DFT results

HSE06 gives GdTaO4 (P2/c) a net magnetic moment of 1.2 μB/atom. Measurements on GdTaO4 (C2/c) find a saturation moment per atom of 1.147 μB (powder, saturating magnetisation at 2 K and 9 T).
BEEF-vdW gives tetragonal Ir4Au5Ni (P4/mmm) a net magnetic moment of 0.3 μB/atom.